{"formula": "TlAlCrF7", "sg": "P-1, triclinic", "xc": "r2SCAN+rVV10", "average volume per atom [Å3/atom]": 12.7}
{"formula": "Ce2Co15Ga2", "sg": "R-3m", "xc": "r2SCAN", "average volume per atom [Å3/atom]": 13.0}
{"formula": "W3Mo2Te6Cl6", "sg": "P31m, trigonal", "xc": "r2SCAN+rVV10", "average volume per atom [Å3/atom]": 25.1}
{"formula": "Sr3Mn4Rh2As6", "sg": "I4/mmm, tetragonal", "xc": "r2SCAN", "average volume per atom [Å3/atom]": 21.2}
{"formula": "CuInGeS4", "sg": "I-4, tetragonal", "xc": "r2SCAN+rVV10", "average volume per atom [Å3/atom]": 21.9}
{"formula": "HfTiO4", "sg": "P2/c, monoclinic", "xc": "r2SCANh", "average volume per atom [Å3/atom]": 11.0}
{"formula": "ZrSnSe3", "sg": "P3m1", "xc": "r2SCAN+rVV10", "average volume per atom [Å3/atom]": 27.5}
{"formula": "CrMoF6", "sg": "Fm-3m, cubic", "xc": "r2SCAN+U", "average volume per atom [Å3/atom]": 15.5}
{"formula": "ScZrTi2N5", "sg": "Cm, monoclinic", "xc": "r2SCAN", "average volume per atom [Å3/atom]": 12.4}
{"formula": "Tl6GeO4(AsO4)", "sg": "P3, trigonal", "xc": "r2SCAN", "average volume per atom [Å3/atom]": 20.7}
{"formula": "Ba2PbCeO6", "sg": "P21/c, monoclinic", "xc": "r2SCAN", "average volume per atom [Å3/atom]": 16.4}
{"formula": "Ba3NbVO8", "sg": "R3m", "xc": "r2SCAN", "average volume per atom [Å3/atom]": 16.7}
{"formula": "Sc3Al2N4", "sg": "P3m1, trigonal", "xc": "r2SCAN", "average volume per atom [Å3/atom]": 11.9}
{"formula": "K3MnAs2", "sg": "Ibam, orthorhombic", "xc": "r2SCAN", "average volume per atom [Å3/atom]": 31.8}
{"formula": "Sr2NbMoO6", "sg": "I4/m, tetragonal", "xc": "HSE06", "average volume per atom [Å3/atom]": 12.9}
{"formula": "Cs3W2Cl9", "sg": "P-3m1, trigonal", "xc": "r2SCAN+U+rVV10", "average volume per atom [Å3/atom]": 28.6, "measured": "Cs3W2Cl9 (P63/mmc): volume 28.83 Å³/atom (diffraction)"}
{"formula": "GeO2", "sg": "Cmmm, orthorhombic", "xc": "HSE06", "average volume per atom [Å3/atom]": 10.1, "measured": "GeO2 (P42/mnm): volume 9.26 Å³/atom (diffraction)"}
{"formula": "PaSbTe", "sg": "P4/nmm, tetragonal", "case": "NM calculation", "xc": "r2SCAN+rVV10", "average volume per atom [Å3/atom]": 27.6}
{"formula": "CsSb", "sg": "P212121, orthorhombic", "xc": "r2SCAN+rVV10", "average volume per atom [Å3/atom]": 46.3, "measured": "volume 46.16 Å³/atom (diffraction)"}
{"formula": "BiPt2O4", "sg": "I41/a, tetragonal", "xc": "PBE", "average volume per atom [Å3/atom]": 13.2}
{"formula": "Sr2CuCoO4", "sg": "P42/mcm, tetragonal", "xc": "r2SCAN", "average volume per atom [Å3/atom]": 13.7}
{"formula": "Li2(IO3)2(O2)", "sg": "P1, triclinic", "xc": "r2SCAN", "average volume per atom [Å3/atom]": 15.3, "measured": "Li2(IO3)2(O2) (P21/c): volume 14.40 Å³/atom (diffraction)"}
{"formula": "Ba2BiCuSe4", "sg": "Amm2", "xc": "r2SCAN+rVV10", "average volume per atom [Å3/atom]": 29.1}
{"formula": "LaRu2P2", "sg": "I4/mmm, tetragonal", "xc": "PBE", "average volume per atom [Å3/atom]": 17.8}
{"formula": "L21 Ru2ZrSn", "xc": "PBE", "average volume per atom [Å3/atom]": 16.9}
{"formula": "Cd(NH3)I2", "sg": "Cm, monoclinic", "xc": "optB86b-vdW", "average volume per atom [Å3/atom]": 20.5}
{"formula": "Na2CuFeO4", "sg": "C2/m, monoclinic", "xc": "r2SCAN+U", "average volume per atom [Å3/atom]": 10.3}
{"formula": "NiB4", "sg": "Pnnm", "xc": "r2SCAN", "average volume per atom [Å3/atom]": 7.4}
{"formula": "RuOF3", "sg": "I4/m, tetragonal", "xc": "r2SCAN+rVV10", "average volume per atom [Å3/atom]": 12.4}
{"formula": "Ba2VSeS4", "sg": "P-1", "xc": "r2SCAN+rVV10", "average volume per atom [Å3/atom]": 27.6}
{"formula": "Tl4PbSe3", "sg": "I4/mcm", "xc": "r2SCAN", "average volume per atom [Å3/atom]": 29.1}
{"formula": "Na3AgBi2O6", "sg": "C2, monoclinic", "xc": "r2SCAN", "average volume per atom [Å3/atom]": 13.7}